Simulation summary

Formula & Space group & Theory & Remark & Result & experiment \\
\hline
BaMn2Sb2 & I4/mmm & r²SCAN0 & - & E_form -0.93 eV atom⁻¹ & - \\
FeTmO3 & Pnma, no. 62 & PBE+U & in its own antiferromagnetic order; 4f moments left out & net magnetization 0.00 Bohr magnetons per atom & - \\
β-NaBH4 & P4_2/nmc, no. 137 & r²SCAN+rVV10 & in the model cell's axes, which needn't be the real crystal's & C11 48.2 GPa; C12 9.1 GPa; C13 12.0 GPa; C33 53.8 GPa; C44 10.1 GPa; C66 10.8 GPa & - \\
D022 Al3Ta & - & DFT (r2SCAN) & - & mean atomic volume 15.7 Å³ per atom & volume = 15.75 Å³/atom (293 K, diffraction) \\
ZnGdCsTe3 & Cmcm, no. 63 & HSE06+D3 & - & mean atomic volume 34.1 Å³ per atom & volume = 35.98 Å³/atom (153 K, diffraction) \\
Pb5S2I6 & C2/m, no. 12 & vdW-DF3-opt2 & - & mean atomic volume 35.6 Å³ per atom & volume = 35.26 Å³/atom (diffraction) \\
CsCl-type RhY & - & hybrid DFT (HSE06) & - & E_form -1.01 eV atom⁻¹ & formation enthalpy = -152.2 kJ/mol (powder, direct synthesis calorimetry at 1473 K) \\
Si & - & r²SCANh & of the electrons alone, at long wavelengths & refractive index n 3.33; birefringence 0.000 & refractive index = 3.5 (typical value) \\
beta-AgI & - & DFT (PBE) & - & computed smallest direct gap 1.37 eV & band gap = 2.8 eV \\
sylvanite AuAgTe4 & - & LAK & - & E_form -0.10 eV atom⁻¹ & - \\
HgBa2S5 & Pnma, no. 62 & PBE+D3 & - & E_form -1.24 eV atom⁻¹ & - \\
BiAgCs2Br6 & Fm-3m, no. 225 & RPBE & - & mean atomic volume 41.1 Å³ per atom & - \\